{"formula": "cubic zinc-blende GaN with 8.33% of the cations substituted by Sc", "case": "stress-free, Ga44Sc4N48 SQS supercell, one configuration", "xc": "PBEsol", "lattice constant a [Å]": 4.527}
{"formula": "polar orthorhombic (Pca21) ZrO2 with La on 6.25% of the cation sites and compensating vacancies on 1.56% of the O sites", "case": "stress-free, one quasi-random Zr30La2O63 cell", "xc": "LDA", "remark": "not checked against measurements", "lattice constant a [Å]": 5.239, "lattice constant b [Å]": 5.041, "lattice constant c [Å]": 5.076}
{"formula": "orthorhombic TaPt3", "sg": "Pmmn", "case": "a < c < b", "xc": "r2SCAN", "lattice constant a [Å]": 4.586, "lattice constant b [Å]": 5.564, "lattice constant c [Å]": 4.893, "experiment": "a = 4.56, b = 5.538, c = 4.874 Å (diffraction, on the paper's own axes)"}
{"formula": "wurtzite GaN co-doped with Sr (8.33% of cation sites) and Sn (8.33% of cation sites)", "case": "stress-free, Ga40Sr4Sn4N48 SQS supercell, one configuration", "xc": "LDA", "remark": "not checked against measurements", "lattice constant a [Å]": 3.242, "lattice constant c [Å]": 5.251}
{"formula": "polar o-phase (Pca21) HfO2 containing uncompensated O vacancies at a site concentration of 4.69%", "case": "fully relaxed Hf32O61 supercell", "xc": "LDA", "remark": "not checked against measurements", "lattice constant a [Å]": 5.184, "lattice constant b [Å]": 4.971, "lattice constant c [Å]": 4.964}
{"formula": "anatase TiO2 supercell of 8 formula units with 1 Y and 1 P substituting for Ti", "case": "minimum-energy configuration among those tried, stress σ = 0, SG Cm, ideal anatase axes a ≤ b", "xc": "r2SCAN+rVV10", "remark": "not checked against measurements; the anatase cell is partly reconstructed", "lattice constant a [Å]": 3.525, "lattice constant b [Å]": 3.771, "lattice constant c [Å]": 10.377, "volume per formula unit [Å³]": 34.20, "largest deviation of a cell angle from 90° [degrees]": 7.5}
{"formula": "polar orthorhombic (Pca21) ZrO2 with Ca on 3.12% of the cation sites and compensating vacancies on 1.56% of the O sites", "case": "(111) growth plane, +3% biaxial strain, disorder represented by a single quasi-random Zr31CaO63 supercell", "xc": "LDA", "remark": "not checked against measurements", "lattice constant a [Å]": 5.264, "lattice constant b [Å]": 5.084, "lattice constant c [Å]": 5.092}
{"formula": "wurtzite Al0.67Sc0.33N with 16.7% B on the cation sublattice", "case": "(0001) growth plane, +1% biaxial strain, disorder represented by a single quasi-random Al24Sc16B8N48 supercell", "xc": "LDA", "remark": "not checked against measurements", "lattice constant a [Å]": 3.231, "lattice constant c [Å]": 4.725}
{"formula": "delta′-Al3Li", "sg": "Pm-3m", "xc": "r2SCAN", "lattice constant a [Å]": 4.0009, "experiment": "a = 4.01 Å (δ' (L1_2), precipitate in Al-Li alloys)"}
{"formula": "Er-substituted GaN in the rocksalt structure (Er cation-site fraction 25%)", "case": "stress-free, Ga36Er12N48 SQS supercell, one configuration", "xc": "LDA", "remark": "not checked against measurements", "lattice constant a [Å]": 4.397}
{"formula": "vacancy-compensated Ge-doped GaN in the layered hexagonal phase, kept flat, with 18.8% Ge and 6.25% vacancies per cation site", "case": "stress-free, Ga36Ge9N48 SQS supercell, one configuration", "xc": "r2SCAN", "remark": "not checked against measurements", "lattice constant a [Å]": 3.281, "lattice constant c [Å]": 4.741}
{"formula": "yttrium-doped Al0.67Sc0.33N, hexagonal BN-like polymorph with planarity enforced, 8.33% cation-site doping", "case": "in-plane lattice fixed to that of wurtzite (0001) at +1% biaxial strain, one Al28Sc16Y4N48 special quasirandom structure", "xc": "LDA", "remark": "not checked against measurements", "lattice constant a [Å]": 3.343, "lattice constant c [Å]": 4.445}
{"formula": "Hf-substituted Ruddlesden-Popper Sr2TiO4 (1 Hf on Ti sites per 4 f.u.)", "case": "sp. gr. P4/m, zero external stress, indexed on the ideal Ruddlesden-Popper cell, b ≥ a", "xc": "r2SCAN+rVV10", "remark": "not checked against measurements", "lattice constant a [Å]": 3.914, "lattice constant b [Å]": 3.914, "lattice constant c [Å]": 12.670, "volume per formula unit [Å³]": 97.06, "mean bond angle at the anions that join octahedra [degrees]": 172.6}
{"formula": "Lu-substituted GaN in the rocksalt structure (Lu cation-site fraction 16.7%)", "case": "stress-free, Ga40Lu8N48 SQS supercell, one configuration", "xc": "r2SCAN+rVV10", "remark": "not checked against measurements", "lattice constant a [Å]": 4.319}
{"formula": "perovskite-type SrTiO3", "case": "(111) layer biaxially strained by -3%, C2/m space group, pseudocubic axes a, b, c sorted from shortest to longest", "xc": "LDA", "remark": "not checked against measurements", "lattice constant a [Å]": 3.793, "lattice constant b [Å]": 3.814, "lattice constant c [Å]": 3.814, "volume per formula unit [Å³]": 55.08, "mean bond angle at the anions that join octahedra [degrees]": 167.8, "largest deviation of a cell angle from 90° [degrees]": 2.3}
{"formula": "wurtzite Al0.75Sc0.25N:Si with 6.25% cation-site substitution and 2.08% of cation sites vacant for charge compensation", "case": "(0001) growth plane, +3% biaxial strain, disorder represented by a single quasi-random Al32Sc12Si3N48 supercell", "xc": "r2SCAN", "remark": "not checked against measurements", "lattice constant a [Å]": 3.312, "lattice constant c [Å]": 4.845}